Crystal  Symmetry  Functional  Result  experiment
SrBa2TeO6  R-3  Boltzmann equation in r²SCAN  wave-like tunneling fraction of the lattice thermal conductivity at room temperature calculated with r2SCAN 34.45 %; lattice thermal conductivity anisotropy ratio κ_max/κ_min at room temperature (BTE, r2SCAN) 1.04; minimum principal component of κ_ph(300 K) from the BTE at the r²SCAN level 0.86 W/mK; mean fractional phonon linewidth ⟨Γ/ω⟩ at room temperature from r²SCAN 7.1 %; average lattice thermal conductivity at room temperature from the Boltzmann transport equation with r2SCAN 0.87 W/mK  -
MgCu2SiTeS3  Cm  Boltzmann equation in r²SCAN  wave-like tunneling fraction of the lattice thermal conductivity at room temperature calculated with r2SCAN 3.08 %; lattice thermal conductivity anisotropy ratio κ_max/κ_min at room temperature (BTE, r2SCAN) 1.20; minimum principal component of κ_ph(300 K) from the BTE at the r²SCAN level 4.00 W/mK; mean fractional phonon linewidth ⟨Γ/ω⟩ at room temperature from r²SCAN 3.2 %; average lattice thermal conductivity at room temperature from the Boltzmann transport equation with r2SCAN 4.53 W/mK  -
GaCdAgTe3  Cm  Boltzmann equation in r²SCAN  wave-like tunneling fraction of the lattice thermal conductivity at room temperature calculated with r2SCAN 3.49 %; lattice thermal conductivity anisotropy ratio κ_max/κ_min at room temperature (BTE, r2SCAN) 1.30; minimum principal component of κ_ph(300 K) from the BTE at the r²SCAN level 1.68 W/mK; mean fractional phonon linewidth ⟨Γ/ω⟩ at room temperature from r²SCAN 3.3 %; average lattice thermal conductivity at room temperature from the Boltzmann transport equation with r2SCAN 1.89 W/mK  -
MgGeO3  P2_1/c  Boltzmann equation in r²SCAN  wave-like tunneling fraction of the lattice thermal conductivity at room temperature calculated with r2SCAN 7.50 %; lattice thermal conductivity anisotropy ratio κ_max/κ_min at room temperature (BTE, r2SCAN) 1.50; minimum principal component of κ_ph(300 K) from the BTE at the r²SCAN level 7.01 W/mK; mean fractional phonon linewidth ⟨Γ/ω⟩ at room temperature from r²SCAN 1.3 %; average lattice thermal conductivity at room temperature from the Boltzmann transport equation with r2SCAN 8.29 W/mK  -
InSc3S6  R3  Boltzmann equation in r²SCAN  wave-like tunneling fraction of the lattice thermal conductivity at room temperature calculated with r2SCAN 10.04 %; lattice thermal conductivity anisotropy ratio κ_max/κ_min at room temperature (BTE, r2SCAN) 1.14; minimum principal component of κ_ph(300 K) from the BTE at the r²SCAN level 2.75 W/mK; mean fractional phonon linewidth ⟨Γ/ω⟩ at room temperature from r²SCAN 2.3 %; average lattice thermal conductivity at room temperature from the Boltzmann transport equation with r2SCAN 2.88 W/mK  -
NbNdCa2O6  Pc  Boltzmann equation in r²SCAN  wave-like tunneling fraction of the lattice thermal conductivity at room temperature calculated with r2SCAN 38.83 %; lattice thermal conductivity anisotropy ratio κ_max/κ_min at room temperature (BTE, r2SCAN) 1.10; minimum principal component of κ_ph(300 K) from the BTE at the r²SCAN level 1.54 W/mK; mean fractional phonon linewidth ⟨Γ/ω⟩ at room temperature from r²SCAN 5.3 %; average lattice thermal conductivity at room temperature from the Boltzmann transport equation with r2SCAN 1.64 W/mK  -
rock-salt SrO  -  Boltzmann equation in r²SCAN  wave-like tunneling fraction of the lattice thermal conductivity at room temperature calculated with r2SCAN 0.83 %; lattice thermal conductivity anisotropy ratio κ_max/κ_min at room temperature (BTE, r2SCAN) 1.00; minimum principal component of κ_ph(300 K) from the BTE at the r²SCAN level 13.44 W/mK; mean fractional phonon linewidth ⟨Γ/ω⟩ at room temperature from r²SCAN 2.9 %; average lattice thermal conductivity at room temperature from the Boltzmann transport equation with r2SCAN 13.44 W/mK  thermal conductivity = 10 W/(m K) (300 K)
CaTa4O10  P1  Boltzmann equation in r²SCAN  wave-like tunneling fraction of the lattice thermal conductivity at room temperature calculated with r2SCAN 8.73 %; lattice thermal conductivity anisotropy ratio κ_max/κ_min at room temperature (BTE, r2SCAN) 1.26; minimum principal component of κ_ph(300 K) from the BTE at the r²SCAN level 3.92 W/mK; mean fractional phonon linewidth ⟨Γ/ω⟩ at room temperature from r²SCAN 2.0 %; average lattice thermal conductivity at room temperature from the Boltzmann transport equation with r2SCAN 4.48 W/mK  -
EuLi2SiS4  I-42m  Boltzmann equation in r²SCAN  wave-like tunneling fraction of the lattice thermal conductivity at room temperature calculated with r2SCAN 5.04 %; mean fractional phonon linewidth ⟨Γ/ω⟩ at room temperature from r²SCAN 1.9 %  -
Nb8SrO14  Pbam  Boltzmann equation in r²SCAN  wave-like tunneling fraction of the lattice thermal conductivity at room temperature calculated with r2SCAN 15 %; lattice thermal conductivity anisotropy ratio κ_max/κ_min at room temperature (BTE, r2SCAN) 1.76; minimum principal component of κ_ph(300 K) from the BTE at the r²SCAN level 2.87 W/mK; mean fractional phonon linewidth ⟨Γ/ω⟩ at room temperature from r²SCAN 1.6 %; average lattice thermal conductivity at room temperature from the Boltzmann transport equation with r2SCAN 3.61 W/mK  -
PdMn3S6  R-3  Boltzmann equation in r²SCAN  wave-like tunneling fraction of the lattice thermal conductivity at room temperature calculated with r2SCAN 10 %; mean fractional phonon linewidth ⟨Γ/ω⟩ at room temperature from r²SCAN 2.5 %  -
wurtzite-stannite MgCu2SiS4  -  Boltzmann equation in r²SCAN  wave-like tunneling fraction of the lattice thermal conductivity at room temperature calculated with r2SCAN 3.72 %; lattice thermal conductivity anisotropy ratio κ_max/κ_min at room temperature (BTE, r2SCAN) 1.28; minimum principal component of κ_ph(300 K) from the BTE at the r²SCAN level 4.15 W/mK; mean fractional phonon linewidth ⟨Γ/ω⟩ at room temperature from r²SCAN 2.7 %; average lattice thermal conductivity at room temperature from the Boltzmann transport equation with r2SCAN 4.80 W/mK  -
GaNd3O6  Cmc2_1  Boltzmann equation in r²SCAN  wave-like tunneling fraction of the lattice thermal conductivity at room temperature calculated with r2SCAN 7.52 %; lattice thermal conductivity anisotropy ratio κ_max/κ_min at room temperature (BTE, r2SCAN) 1.55; minimum principal component of κ_ph(300 K) from the BTE at the r²SCAN level 3.77 W/mK; mean fractional phonon linewidth ⟨Γ/ω⟩ at room temperature from r²SCAN 2.1 %; average lattice thermal conductivity at room temperature from the Boltzmann transport equation with r2SCAN 4.68 W/mK  -
HfO2  Pca2_1  Boltzmann equation in r²SCAN  wave-like tunneling fraction of the lattice thermal conductivity at room temperature calculated with r2SCAN 3.39 %; lattice thermal conductivity anisotropy ratio κ_max/κ_min at room temperature (BTE, r2SCAN) 1.20; minimum principal component of κ_ph(300 K) from the BTE at the r²SCAN level 10.26 W/mK; mean fractional phonon linewidth ⟨Γ/ω⟩ at room temperature from r²SCAN 1.7 %; average lattice thermal conductivity at room temperature from the Boltzmann transport equation with r2SCAN 11.02 W/mK  HfO2 (monoclinic, P21/c): thermal conductivity = 1.14 W/(m K)
Al3ScN4  Cm  Boltzmann equation in r²SCAN  wave-like tunneling fraction of the lattice thermal conductivity at room temperature calculated with r2SCAN 0.15 %; lattice thermal conductivity anisotropy ratio κ_max/κ_min at room temperature (BTE, r2SCAN) 1.54; minimum principal component of κ_ph(300 K) from the BTE at the r²SCAN level 70.09 W/mK; mean fractional phonon linewidth ⟨Γ/ω⟩ at room temperature from r²SCAN 0.3 %; average lattice thermal conductivity at room temperature from the Boltzmann transport equation with r2SCAN 84.65 W/mK  -
Ba3BO3P  P6_3/mmc  Boltzmann equation in r²SCAN  wave-like tunneling fraction of the lattice thermal conductivity at room temperature calculated with r2SCAN 8.70 %; lattice thermal conductivity anisotropy ratio κ_max/κ_min at room temperature (BTE, r2SCAN) 1.20; minimum principal component of κ_ph(300 K) from the BTE at the r²SCAN level 1.53 W/mK; mean fractional phonon linewidth ⟨Γ/ω⟩ at room temperature from r²SCAN 4.3 %; average lattice thermal conductivity at room temperature from the Boltzmann transport equation with r2SCAN 1.73 W/mK  -